Q: What does HSE give for Au2CuZn2Zr [#12]?
A: The computed bandgap is 0.00 eV.

Task: estimate the HSE result for CoFe2Ir6 [#162].
Answer: computed bandgap 0.00 eV

Q: What does B1WC give for Li4STe3 [#1]?
A: The computed bandgap is 1.37 eV.

Task: estimate the HSE result for AuIRb2 [#123] (in the Rb2AuBr lattice).
Answer: computed bandgap 1.80 eV

Task: estimate the HISS result for GeMg4Mn4Si3 [#107] (+0.5% [110] uniaxial strain) (remark: not the ground state).
Answer: computed bandgap 0.00 eV

Task: estimate the SCAN result for HfAuAl [F-43m].
Answer: computed bandgap 0.83 eV

Task: estimate the TM result for LuNO2Ti [#24].
Answer: computed bandgap 1.46 eV

Task: estimate the GAM result for Ag3Sc2 [#139].
Answer: computed bandgap 0.00 eV

Task: estimate the HSE result for Al3MgZn2 [#65].
Answer: computed bandgap 0.00 eV

Q: What does HSE give for NbV5 [#164]?
A: The computed bandgap is 0.00 eV.

Q: What does HSE give for BaHfP2O8 [P-3m1] (+1.5% biaxial strain in the (0001) plane, other dimensions held)?
A: The computed bandgap is 6.04 eV.

Q: What does mBJ give for BiNbO4 [#13] (in the InNbO4 lattice)?
A: The computed bandgap is 2.59 eV.
In experiments on unstrained BiNbO4 (phase not stated), the band gap is 2.6 eV.

Task: estimate the HSE result for Al2In [#12] (remark: doubtful: it relaxed to a cell whose proportions differ from the given one's by over 8%).
Answer: computed bandgap 0.00 eV

Q: What does HSE give for AlAs3In4Sb2 [#8]?
A: The computed bandgap is 0.41 eV.

Task: estimate the PBEsol+DMFT result for NbSe [P-6m2] (on the lattice of NbS).
Answer: computed bandgap 0.00 eV

Q: What does HSE give for CoPtSe4 [#10] (-1.5% [010] uniaxial strain)?
A: The computed bandgap is 0.00 eV.

Task: estimate the r²SCAN result for GeLi2S4Sr [#121].
Answer: computed bandgap 2.57 eV
Measurements on it find a band gap of 3.75 eV (powder, optical absorption edge).

Q: What does MS2 give for Ag2Ga2S3Te [#5] ((010)-plane biaxial strain: +1.5%, cell clamped out of plane)?
A: The computed bandgap is 1.07 eV.

Task: estimate the EV93 result for MgAg2SiSe4 [I-4].
Answer: computed bandgap 1.69 eV

Q: What does HSE give for chalcopyrite MgP2Si [#122] (-2% [110] uniaxial strain)?
A: The computed bandgap is 2.09 eV.
As measured, unstrained MgP2Si (chalcopyrite, I-42d) has a band gap of 2.34 eV (UV-vis-NIR transmittance).

Task: estimate the GGA-PBEsol result for CdGa2Se2 [#166].
Answer: computed bandgap 0.31 eV

Task: estimate the mBJ result for paraelectric Al2BaO4.
Answer: computed bandgap 6.40 eV
In the lab, Al2BaO4 (P63) shows an optical gap of 6.5 eV (roughly, at 10 K, by ultraviolet excitation spectroscopy, on a powder).

Task: estimate the r²SCAN result for AgTe2Y [#19].
Answer: computed bandgap 0.97 eV

Q: What does HSE give for At2KNaO6 [#146]?
A: The computed bandgap is 2.49 eV.

Q: What does rSCAN give for IrTe2Tl [#164]?
A: The computed bandgap is 0.00 eV.

Q: What does r²SCAN give for Mo2S3Se [#44]?
A: The computed bandgap is 0.00 eV.
Measurements on Mo2S3Se (alloy, P63/mmc) find an optical gap of 1.79 eV (1 layer, photoluminescence).

Q: What does LDA give for Mg2SeTe [P3m1] (-1% biaxial strain in the (0001) plane)?
A: The computed bandgap is 1.67 eV.

Task: estimate the HSE result for SrWS4 [I41/a].
Answer: computed bandgap 2.01 eV

Q: What does GGA-PBEsol give for BaCuGa [#187]?
A: The computed bandgap is 0.00 eV.

Task: estimate the HSE result for LaLuO6Y2 [#156].
Answer: computed bandgap 5.48 eV

Task: estimate the HSE result for CuPtTi4 [#123].
Answer: computed bandgap 0.00 eV

Q: What does HSE give for LaLiMgPd2 [#119] (+1.6% [100] uniaxial strain)?
A: The computed bandgap is 0.00 eV.